At the r²SCAN+D3(BJ) level, carbonyl sulfide (R3m, #160) (at p = 1.5 GPa) shows a volume per atom of 18.1 A^3/atom.
At the DFT-r2SCAN level, Bi<sub>2</sub>GeMg (P4/mmm, #123) shows a volume per atom of 25.9 A^3/atom.
At the DFT-HSE06 level, BiCa<sub>2</sub>LaO<sub>6</sub> (R-3, #148) shows a volume per atom of 15.3 A^3/atom.
According to DFT-PBEsol, Ag<sub>3</sub>Pd<sub>5</sub> (C2/m, #12) (ordered, space group C2/m, 54% unlike pairs) has a volume per atom of 15.3 A^3/atom.
According to PET-MAD-S 1.6 (machine-learned potential), ordered Cd<sub>0.25</sub>Mg<sub>0.75</sub>S<sub>0.625</sub>Te<sub>0.375</sub> (P3m1, #156) has a volume per atom of 27.0 A^3/atom.
According to DFT-r2SCAN, B<sub>2</sub>Pd<sub>2</sub>Sr (Fddd, #70) has a volume per atom of 16.0 A^3/atom.
At the rev-vdW-DF2 level, Se<sub>8</sub>TaTi<sub>3</sub> (P-3m1, #164) shows a volume per atom of 21.7 A^3/atom.
According to DFT-HSE06, CdIn<sub>4</sub>P<sub>4</sub>S (R3m, #160) (under biaxial strain of +1% in the (0001) plane) has a volume per atom of 26.0 A^3/atom.
According to r²SCAN+rVV10, CuNi<sub>3</sub>Pt<sub>4</sub> (I4/mmm, #139) has a volume per atom of 13.1 A^3/atom.
According to LDA+U, ruthenium tetroxide (I-42m, #121) has a volume per atom of 13.2 A^3/atom.
According to DFT-PBEsol, CeSF (P4/nmm) has a volume per atom of 17.3 A^3/atom. Experiment gives CeSF (P4/nmm) a volume of 18.45 Å³/atom (diffraction).
At the DFT-HSE06 level, Al<sub>3</sub>CoCu<sub>2</sub>LiScTa (Pm, #6) (under biaxial strain of -1.6% in the (001) plane) shows a volume per atom of 14.9 A^3/atom.
At the DFT-r2SCAN level, Ag<sub>2</sub>AuGa<sub>4</sub> (C2/m, #12) shows a volume per atom of 18.3 A^3/atom.
At the DFT-r2SCAN level, Pb<sub>5</sub>SnTe<sub>7</sub>Zn (R3m, #160) shows a volume per atom of 33.6 A^3/atom.
According to SCAN, NbAuIn (P63/mmc) has a volume per atom of 18.4 A^3/atom.
At the DFT (LDA) level, tetradymite-type Bi<sub>2</sub>SeTe<sub>2</sub> (R-3m, #166) (-0.75% strain applied along the [1-100] axis) shows a volume per atom of 31.1 A^3/atom.